Crystal, Symmetry, System, Theory, Remark, Result, measured
ZnIn2, I4/mcm, "(101) surface, 10.9 Å film", PET-OMat-S (machine-learned potential), -, surface energy 0.39 J/m², -
Ta2CrV2N5, P3m1, "C substituting for N (site 4 of 5), 20% C", PBE+SOC, -, density of states within about 0.4 eV of the Fermi level 0.425 states/eV per atom, -
(112̄0) RuCoAl₄ surface, R3̄m, d_slab = 6.1 Å, PBEsol, -, work function 4.50 eV, -
Ga₆PN₅, P31m, -, r2SCAN, -, formation energy -0.51 eV per atom, -
thenardite (Na₂SO₄), -, -, PBEsol, -, volume 12.6 Å³ per atom, volume = 12.67 Å³/atom (diffraction)
MgO, -, "thin (001)-oriented layer, ~8 Å thick", HSE06@PBE, -, electron affinity 1.38 eV, -
MoN, P6₃/mmc, "O on the N site, x_O = 6.25%", r2SCAN, -, density of states within about 0.4 eV of the Fermi level 0.423 states/eV per atom, -
ZrSn₂PtSe₈, P2/m, "atomically thin sheet, 1-layer", PBE+D3(BJ), -, formation energy -0.46 eV per atom, -
(100) β-NaFeO2-type MgSiN₂ surface, -, d_slab = 8.0 Å, PBE, -, ionization energy 4.78 eV, -
Mg₃Pt₂Al, Fd3̄m, "Au on the Pt site, substituted fraction x = 1/8", PBEsol, -, substitution energy 0.87 eV, -
(100) YB₄ surface, P4/mbm, d_slab = 7.1 Å, r2SCAN, doubtful: it includes the strain energy of another functional's geometry, surface energy 2.53 J/m², -
(001) In surface, Im3̄m, d_slab = 5.6 Å, LDA, -, density of states within about 0.2 eV of the Fermi level 0.590 states/eV per atom, -
(100) orthorhombic TiNiSi surface, Pnma, d_slab = 12.3 Å, PBE, -, surface energy 2.66 J/m², -
Al₆As₂PSb₃, P31m, -, HSE06@PBE, -, calculated band gap 0.94 eV, -
K₃GaCl₆, Fm3̄m, -, WC, -, formation energy -1.86 eV per atom, -
ordered Li₂Ga₂AlSn₀.₅Ge₀.₅, Cm, -, PET-OMat-S (machine-learned potential), -, transverse speed of sound in a polycrystal 2.147 km/s; elastic Debye temperature 268.9 K, -
Mg₃Al₂O₆, R3m, -, PBE, doubtful: it includes the strain energy of another functional's geometry, formation energy -2.72 eV per atom, -
MgBe₄Au₃, R3, -, r2SCAN, -, density of states within about 0.4 eV of the Fermi level 0.196 states/eV per atom, -
BiSbTe3, R-3m, "sheet, 2 layers", PBE+D3(BJ), -, ionization energy 4.87 eV, -
Ru₂Ni₂Cu, C2/m, -, PBE, doubtful: it includes the strain energy of another functional's geometry, formation energy 0.15 eV per atom, -
ordered InP₀.₅As₀.₅, P4̄m2, "neutral In-on-As antisite defect, supercell of 32 atoms", PBE, -, mean outward shift of the defect site's first shell of neighbours 0.117 Å; largest shift of a host atom 0.180 Å, -
(100) Pb₄SnSe₅ surface, I4/mmm, d_slab = 6.4 Å, SevenNet-l3i5 (machine-learned potential), -, surface energy 0.44 J/m², -
GaGeTe, R3̄m, "atomically thin sheet, 1-layer", r²SCAN+D3(BJ), -, ionization energy 5.21 eV, -
tetragonal ZrO₂, -, "Sc on the Zr site, substituted fraction x = 1/8", r2SCAN, -, substitution energy 3.06 eV, -